[DFT-r2SCAN] tetragonal Ba2CuO2ClBr (I4mm), in the Sr2CuO2ClBr lattice: mean nearest-neighbour distance = 2.507 Å, ⟨d⟩ from the Ba site to its 4 NNs = 2.693 Å
[SevenNet-0 (machine-learned potential)] trigonal AcFeO6Cl (P312): softest optical mode frequency at q = 0 (negative if unstable) = -179.4 cm^-1
[DFT-PBEsol] trigonal Ru5Ir2Si2Ge2 (P3m1): V/N = 14.4 Å^3/atom
[PBEsol+DMFT] SnNi3 (I4/mmm): maximum PM-phase persistent d-shell moment = 0.144 μ_B, largest equal-time local magnetic moment of any d shell = 0.986 μ_B, quasiparticle mass renormalization = 1.550
[DFT-HSE06] K2Sn4SeS7 (P1), +3% biaxial strain in the (010) plane: calculated smallest direct gap = 2.826 eV
[rev-vdW-DF2] Sb2Te3 (P-3m1), +3% uniaxial strain along [1-100] (remark: doubtful: the gap is so narrow that the bands may be crossed or inverted): calculated energy band gap = 0.05 eV; vs experiment: unstrained Sb2Te3 (tetradymite, R-3m): band gap 0.3 eV (298 K)
[MACE-MPA-0 (machine-learned potential)] tetragonal Hf4Ru3Zn (P4/mmm), at a pressure of 4 GPa: V/N = 16.9 Å^3/atom
[DFT-r2SCAN] orthorhombic FePbGe (Pbcm): ΔEf = 0.26 eV per atom
[DFT (LDA)] Mn4NiC2As (P-6m2): calculated energy band gap = 0.00 eV
[DFT-r2SCAN] hexagonal YZr8 (P6/mmm), in the ScZr8 lattice: mean nearest-neighbour distance = 2.911 Å, ⟨d⟩ from the Y site to its 14 NNs = 3.330 Å
[PBE0] hexagonal HgCdTe2 (P63mc): calculated energy band gap = 1.24 eV
[LDA (VWN)] Ir3GaGe2 (P6/mmm): DOS near EF (about ±0.2 eV) = 0.464 states/eV per atom
[MACE-MPA-0 (machine-learned potential)] hexagonal Ru9Pt (P-6m2): V/N = 14.0 Å^3/atom
[rVV10] triclinic C12H10Cl2CdN2O4 (P-1): K0 = 20 GPa
[TASK] monoclinic WSe2 (P21/m): calculated energy band gap = 0.00 eV; vs experiment: WSe2 (1T' single layer, P21/m): band gap 0.13 eV (monolayer, film, 10 K, ARPES)
[HSE12] monoclinic Ta2As2P (Cm): calculated energy band gap = 0.00 eV
[DFT-r2SCAN] CaCoGe (P4/nmm), at 6 GPa: V/N = 17.3 Å^3/atom
[DFT-PBEsol] monoclinic CdHg4Se3Te2 (Cm): V/N = 30.9 Å^3/atom
[DFT-PBEsol] LiAlSe2 (I-42d) (remark: without LO-TO splitting): ω_max(Γ) = 375 cm^-1
[DFT-PBEsol] monoclinic Ba2LuGaAu2Te6 (C2/m): ΔEf = -0.90 eV per atom
[DFT-r2SCAN] NiAgRu6 (P2/m) (remark: without LO-TO splitting): ω_max(Γ) = 243 cm^-1
[WC] tetragonal Zr4TiZn5 (P4/mmm): calculated energy band gap = 0.00 eV
[rigid-ion Morse (force field)] reidite (ZrSiO4), (110) in-plane biaxial strain of +1.5%: V/N = 10.1 Å^3/atom; vs experiment: unstrained ZrSiO4 (I41/a): volume 9.81 Å³/atom (diffraction)
[SevenNet-l3i5+D3(BJ) (machine-learned potential)] orthorhombic MgHg4Zn2Se7 (Imm2): ΔEf = -0.45 eV per atom
[r2SCAN+rVV10] BaCaMnO4 (I4mm), +0.5% uniaxial strain along [001] (remark: doubtful): CBM effective mass = 0.41 m0
[MACE-MPA-0 (machine-learned potential)] hexagonal Nb4ZnC2As (P-6m2), (0001) in-plane biaxial strain of +1.5%: strain-induced change in total energy = 4.930 meV per atom, mean biaxial stress (tension positive) = 3.523 GPa
[DFT-HSE06] ScInPbCl6 (P312), +0.5% uniaxial strain along [0001]: calculated smallest direct gap = 4.437 eV
[PET-OMAD-S+D3(BJ) (machine-learned potential)] monoclinic C6H8N2O2 (P21/c), ε_biax = +2% in the (010) plane, all other strains zero: strain-induced change in total energy = 0.590 meV per atom, mean biaxial stress (tension positive) = 0.558 GPa
[DFT-PBEsol] hexagonal NpP (P-6m2): V/N = 21.2 Å^3/atom
[DFT-HSE06] orthorhombic HfO2 (Pmn21), shear strain of +2.25% between the [100] and [010] directions (remark: doubtful): harmonic mean of the directional hole effective masses = 2.938 m0
[rev-vdW-DF2] trigonal W2VS4Se2 (P3m1), ferromagnetic: total magnetic moment per atom = 0.09 μB/atom
[SevenNet-l3i5 (machine-learned potential)] tetragonal Fe4CoTl5 (P4/mmm): V/N = 17.4 Å^3/atom